Simulation summary

Within PET-OMAD-S (machine-learned potential), Hf2Nb3CN4 [Immm] is found to have an E_form of -1.36 eV atom⁻¹.

Within PBEsol, AlBN2 [Cm] (+4.5% [010] uniaxial strain, lateral dimensions fixed) is found to have a CBM effective mass of 0.75 m_0.

Si2CGe [Pmm2] was studied in r2SCAN+rVV10, where its density of electronic states g(E) within roughly 0.2 eV on either side of the Fermi level equals 0.068 states/eV per atom.

TiVO4 [I-4m2] (on the lattice of TiNbO4) was studied in PW91, where its net spin moment equals 0.17 Bohr magnetons per atom.

Within LDA, TiMo6 [Fmmm] (-1.6% biaxial strain in the (010) plane) is found to have a density of electronic states g(E) within roughly 0.2 eV on either side of the Fermi level of 0.690 states/eV per atom.

Within SevenNet-0 (machine-learned potential), NbTaCo2 [P4/mmm] is found to have an E_form of -0.09 eV atom⁻¹.

Li2CdZnF6 [R3] (biaxially strained by -0.5% in the (11-20) plane) was studied in HSE06@PBE, where its calculated band gap equals 6.30 eV.

bismuthinite (bismuth sulfide) (biaxially strained by -2.4% in the (001) plane) was studied in HSE06, where its calculated lowest direct bandgap equals 2.048 eV. Experiment gives Bi2S3 (Pnma) a smallest direct gap of 1.7 eV (electrodeposited film).

CoPt2Ni [Pmmm] (biaxially strained by -4.5% in the (001) plane) was studied in PBEsol, where its lattice parameter along the a axis equals 2.547 Å, its cell length b equals 3.454 Å, its c-axis lattice parameter equals 5.585 Å, its ρ_calc equals 17.16 g/cm³, its mean nearest-neighbour distance equals 2.547 Å and its shortest Ni–neighbor distance in the first coordination shell equals 2.547 Å.

CaAgAs [P-62m] (biaxially strained by +1.6% in the (0001) plane) was studied in PBE+D3(BJ), where its volume equals 21.3 Å³ per atom. In experiments on unstrained CaAgAs (P-62m), the volume is 21.32 Å³/atom (diffraction).

Ge5SiN8 [R-3m] (-2.4% (0001) biaxial strain, out-of-plane dimension fixed) was studied in PBE0@PBE, where its calculated lowest direct bandgap equals 4.223 eV.

HfZrO4 (HZO) [Pmmm] was studied in PBEsol, where its ρ_calc equals 7.369 g/cm³, its mean nearest-neighbour distance equals 2.082 Å, its lattice parameter along the a axis equals 3.220 Å, its cell length b equals 6.833 Å, its c-axis lattice parameter equals 6.835 Å and its average distance from the Zr site to its 6 nearest neighbors equals 2.093 Å.